First-principles data

DFT (PBEsol) gives ordered Mg0.5Cd0.5Se in R-3m a formation energy from the elements of -0.85 eV atom⁻¹.

DFT (PBE) predicts that FeNi4 in C2/m (-0.8% uniaxial deformation along [100]) has a magnetic moment of 1.02 μB/atom. Measurements on unstrained Fe0.2Ni0.8 (alloy, Fm-3m) find a saturation moment per atom of 1.03 μB (magnetisation).

r²SCAN+SOC gives a sheet of Bi2SbAsSe3Te3 (remark: doubtful) an electron affinity (EA) of 5.14 eV.

DFT (PBE) gives ordered W0.5Mo0.5 in Cmme (-1.5% biaxial strain parallel to (001)) a near-Fermi-level density of states (DOS, window half-width ≈ 0.2 eV) of 0.544 states/eV per atom, a ⟨v_F⟩ of 7.528 10⁵ m/s, a strain energy of 11.06 meV atom⁻¹ and a half-trace of the in-plane stress tensor (compression negative) of -8.008 GPa.

SCAN predicts that AlCNi3 in Pm-3m has a calculated E_g of 0.00 eV.

DFT (PBEsol) gives Mn2Sb in P4/nmm (shear strain of +4.5% between the [001] and [110] directions) (remark: not the ground state) a shortest bond length from Sb to its first coordination sphere of 2.644 Å and a maximum first-shell bond length around antimony of 2.749 Å.

PBE+D3 predicts that ordered Mg0.5Zn0.5O in R-3m (uniaxially strained by +2.4% along [0001], zero transverse strain) has a hole conductivity effective mass (directional harmonic mean) of 1.082 m₀, a strain energy of 4.994 meV atom⁻¹ and a σ (uniaxial, tension positive) of 7.299 GPa.

vdW-DF gives AgLuS2 in R-3m a formation energy from the elements of -1.54 eV atom⁻¹.

DFT-LDA gives IrNi3Si4 in Pm (remark: doubtful: it includes the strain energy of another functional's geometry) a formation energy from the elements of -0.62 eV atom⁻¹.

DFT (r2SCAN) gives α-cristobalite SiO2 a ΔE relative to C2221 of -1.83 meV atom⁻¹.

MACE-MPA-0 (machine-learned potential) gives CoNi2Cu2 in I4/mmm an isotropic shear modulus μ (Hill approximation) of 74.77 GPa, a Young's modulus (Voigt–Reuss–Hill average) of 195.4 GPa, a c11 of 292.4 GPa, a c12 of 70.65 GPa, a c13 of 132.1 GPa and a c33 of 263.4 GPa.

DFT (PBE) gives PtNi3Si4 in Pm (+1.5% biaxial strain in the (001) plane, other dimensions held) a calculated E_g of 0.00 eV.

DFT (PBEsol) gives NiW in P4/mmm (shear strain of +2.4% between the [100] and [001] directions) a near-Fermi-level density of states (DOS, window half-width ≈ 0.2 eV) of 0.918 states/eV per atom, a strain energy of 3.961 meV atom⁻¹ and a shear component of the stress tensor of 4.067 GPa.

DFT (PBE) predicts that rock-salt InN in Fm-3m has an isotropic shear modulus μ (Hill approximation) of 95.23 GPa, a Young's modulus (Voigt–Reuss–Hill average) of 238.2 GPa, a relative energy vs. the wurtzite polymorph of 214.1 meV atom⁻¹, a Poisson's ratio (Hill) of 0.251, a longitudinal wave speed c_L in a polycrystal of 5.910 km s⁻¹ and a transverse sound velocity v_t of the polycrystalline aggregate of 3.408 km s⁻¹.

PBE+D3+SOC predicts that Bi3Te2S in P-3m1 has a volume of 32.2 Å^3/atom.

PET-OMat-S (machine-learned potential) predicts that MnNiF4 in Cmmm (+2% biaxial strain in the (001) plane, other dimensions held) has a strain energy of 5.903 meV atom⁻¹ and a half-trace of the in-plane stress tensor (compression negative) of 3.536 GPa.